DFT (r2SCAN) run on hafnium zirconium platinum sulfide HfZrPtS₆ (space group P3m1) finished: harmonic average of the effective mass of holes over crystal directions = 0.983 m_0
PET-OMat-S (machine-learned potential) run on TiMo₂Mn intermetallic (space group F4̄3m) finished: Voigt–Reuss–Hill shear modulus = 76.63 GPa, modulus of elasticity (Hill average) = 204.8 GPa, stiffness matrix element C11 = 356.6 GPa, stiffness matrix element C12 = 134.5 GPa, stiffness matrix element C44 = 59.55 GPa, Poisson's ratio (Hill) = 0.336
DFT (PBEsol) run on Mg₂ScSbO₆ (space group R3) finished: electron band mass = 0.47 m_0
DFT (r2SCAN) run on Rb2LiAuH6 (space group I4/mmm), -0.5% uniaxial strain along [100] (remark: doubtful) finished: harmonic average of the effective mass of holes over crystal directions = 0.878 m_0
G0W0+BSE run on thallium niobium fluoride TlNbF₈ (space group Amm2), on the lattice of ScNbF8 finished: real part of the complex refractive index at 589 nm with excitonic effects = 1.737
mBEEF run on Pb₂HgSnTeSe₃ (space group Pm) finished: computed bandgap energy = 0.0 eV
PET-OMAD-S (machine-learned potential) run on BaZrN2 (space group P4/nmm), -1.5% uniaxial strain along [001] finished: cell volume per atom = 18 Å³ per atom
DFT (LDA) run on scandium copper sulfide ScCuS₂ (space group R3̄m) finished: cell volume per atom = 21 Å³ per atom; vs experiment: ScCuS2 (P3m1): volume 18.40 Å³/atom (diffraction)
DFT (PBEsol) run on Cd₂HgS₂Se (space group Imm2) finished: E_f = -0.5 eV/atom
hybrid DFT (HSE06) run on magnesium boron nitride (space group P4/mmm), +2% biaxial strain in the (001) plane finished: cell volume per atom = 11 Å³ per atom; vs experiment: unstrained Mg3BN3 (P63/mmc): volume 12.46 Å³/atom (diffraction)
r2SCAN+D3(BJ) run on Te₂O₃F₂ (space group P1̄), +3.6% uniaxial strain along [100] finished: median energy of optical excitations = 7.400 eV, strain energy = 1.332 meV atom⁻¹, stress along the uniaxial loading direction (positive for tension) = 1.032 GPa
HSE12 run on tantalum vanadium cobalt germanide TaV₃Co₄Ge₄ (space group Pm) finished: computed bandgap energy = 0.0 eV
DFT (r2SCAN) run on BeHg₄Se₃S₂ (space group Imm2), at 1 GPa finished: cell volume per atom = 25 Å³ per atom
AM05 run on Hf3Ta2C3N2 (space group I4/mmm) finished: DOS near E_F (about ±0.2 eV) = 0.303 states/eV per atom
DFT (PBEsol) run on Zr₃CrSi₄C₈ (space group P1) finished: cell volume per atom = 12 Å³ per atom
DFT (PBEsol) run on Mn₈FeCoZn₂ intermetallic (space group I4/mmm) (remark: not the ground state; doubtful) finished: E_f = 0.0 eV/atom